Computed values

1. tetragonal ordered AgIn0.5Ga0.5Se2 [I-4, no. 82]: HSE06+D3 mean atomic volume 25.4 Å^3/atom
2. tetragonal GaInZnS4 [I-4, no. 82]: DFT-r2SCAN mean atomic volume 22.8 Å^3/atom
3. Ni18MnO20 [I4/mmm]: r2SCAN+U mean atomic volume 9.3 Å^3/atom
4. tetragonal VTi2Ge2 [P4/mbm, no. 127]: DFT-r2SCAN mean atomic volume 15.4 Å^3/atom
5. triclinic AlAg9S6 [P1, no. 1]: DFT-r2SCAN mean atomic volume 19.6 Å^3/atom
6. CuPt-type In0.5Ga0.5P: HSEsol mean atomic volume 22.4 Å^3/atom
7. orthorhombic Pd3Ta2Se8 [Pbam, no. 55]: r2SCAN+rVV10 mean atomic volume 22.4 Å^3/atom
8. cubic ordered In0.875Ga0.125Sb [F-43m, no. 216]: r2SCAN+rVV10 mean atomic volume 33.9 Å^3/atom
9. rhombohedral Be3NiTi2 [R-3m, no. 166]: DFT-r2SCAN mean atomic volume 11.3 Å^3/atom
10. Cd3TeS2 [Cc]: DFT-r2SCAN mean atomic volume 28.3 Å^3/atom
11. triclinic Na4SiO4 [P-1, no. 2]: DFT-HSE06 mean atomic volume 12.8 Å^3/atom [expt.: volume = 12.71 Å³/atom (diffraction)]
12. rhombohedral MgCoTiAs3O12 [R3c, no. 161]: r2SCAN+U mean atomic volume 13.2 Å^3/atom
13. rhombohedral Y2GeAs [R-3m, no. 166]: r2SCAN+rVV10 mean atomic volume 24.7 Å^3/atom
14. L12 Pt3Co: DFT-r2SCAN mean atomic volume 14.4 Å^3/atom [expt.: volume = 14.06 Å³/atom (diffraction)]
15. Th3IrTe2 [P4/mmm]: DFT-r2SCAN mean atomic volume 26.9 Å^3/atom
16. monoclinic ordered BeTe0.6Se0.4 [C2, no. 5]: DFT-r2SCAN mean atomic volume 20.4 Å^3/atom